DFT results

C8H14 (P21/c) by r²SCAN+rVV10 → electron DOS mass m_de 4.6 m₀, conduction-band effective DOS at 300 K 2.5e+20 cm^-3, gap to the next-higher conduction band 0.00 eV, m_h* 3.2 m₀, hole density-of-states effective mass 7.3 m₀, N_v at 300 K 5e+20 cm^-3
BaMo(PO4)2 (P-3) by r²SCAN+U → cell volume per atom 13.6 A^3/atom [expt.: BaMo(PO4)2 (C2/m): volume 14.06 Å³/atom (diffraction)]